DFT results

## A15-type V3Ge
vdW-DF3-opt1 results
cell volume per atom: 13 A^3/atom
experimental value: volume = 13.65 Å³/atom (diffraction)

## CsMg4PAs2 (P4/mmm, no. 123)
DFT-r2SCAN results
cell volume per atom: 26 A^3/atom

## Fe6CAs2 (P-31m), at 10 GPa
MACE-MPA-0 (machine-learned potential) results
cell volume per atom: 11 A^3/atom

## Mg2HfBiO6 (R3, no. 146), +2.4% biaxial strain in the (0001) plane
PET-MAD-S 1.6 (machine-learned potential) results
cell volume per atom: 12 A^3/atom

## CuInSnTeSe3 (P1), +1.2% uniaxial strain along [010]
PET-OMat-S (machine-learned potential) results
cell volume per atom: 29 A^3/atom

## Fe2Pt5Zn (I4/mmm, no. 139), no spin
DFT-r2SCAN results
cell volume per atom: 14 A^3/atom

## Ta2WSiC4 (P3m1)
DFT-PBEsol results
cell volume per atom: 13 A^3/atom

## ordered Cd0.5Zn0.5S0.5Se0.5 (P63mc, no. 186), +1% biaxial strain in the (10-10) plane
DFT-PBEsol results
cell volume per atom: 24 A^3/atom

## LuVPO (Pmma), +2% biaxial strain in the (100) plane
HSEsol results
cell volume per atom: 17 A^3/atom

## TiWS2Se2 (P-3m1), +0.5% biaxial strain in the (0001) plane
r2SCAN+D3(BJ) results
cell volume per atom: 20 A^3/atom

## UGa2 (P6/mmm, no. 191)
DFT-r2SCAN results
remark: doubtful: the cell's symmetry or starting geometry may have kept it from a lower structure
cell volume per atom: 19 A^3/atom
experimental value: volume = 20.52 Å³/atom (diffraction)

## Mn3Sn (Pm-3m, no. 221)
DFT (LDA) results
remark: not the ground state
cell volume per atom: 13 A^3/atom
experimental value: Mn3Sn (P63/mmc): volume = 15.77 Å³/atom (diffraction)

## Rh2Au (P-3m1, no. 164)
DFT-r2SCAN results
cell volume per atom: 15 A^3/atom

## MnPt5Sb (P4/mmm, no. 123)
DFT (LDA) results
cell volume per atom: 16 A^3/atom

## SrZrSO6 (P312, no. 149)
DFT-r2SCAN results
cell volume per atom: 13 A^3/atom

## La2NiPtGa4Al8 (I4/mmm, no. 139)
DFT-r2SCAN results
cell volume per atom: 18 A^3/atom

## As4Se3 (R-3m, no. 166)
r2SCAN+D3(BJ) results
cell volume per atom: 23 A^3/atom

## Cd2Al2Se3Te2 (P-3m1, no. 164), -3% biaxial strain in the (0001) plane
r2SCAN+D3(BJ) results
cell volume per atom: 26 A^3/atom

## Y5LiIn4 (P4/mmm), +0.8% uniaxial strain along [100]
DFT-r2SCAN results
cell volume per atom: 26 A^3/atom

## ordered HgS0.25Te0.75 (P3m1, no. 156)
GAM results
cell volume per atom: 37 A^3/atom

## SrCd4Mg (P4/mmm)
MACE-MPA-0 (machine-learned potential) results
cell volume per atom: 26 A^3/atom

## LaPt2Al2 (P4/nmm)
SevenNet-0 (machine-learned potential) results
cell volume per atom: 20 A^3/atom

## Ta2RhAuCo2Cd2 (P-4m2), +1% biaxial strain in the (110) plane
PET-OMat-S (machine-learned potential) results
cell volume per atom: 16 A^3/atom

## Pd3Si4 (R-3m, no. 166), +1.2% biaxial strain in the (0001) plane
DFT-PBEsol results
cell volume per atom: 16 A^3/atom